Sr3GdRhO6 (R-3c): calculated and measured properties

### Lattice constant a
| source | value | notes |
|---|---|---|
| PBE+U | 9.891 Å | calculated |
| experiment | 9.784 Å | K4CdCl6 type, powder, X-ray Rietveld refinement |

### Lattice constant c
| source | value | notes |
|---|---|---|
| PBE+U | 11.51 Å | calculated |
| experiment | 11.42 Å | powder XRD |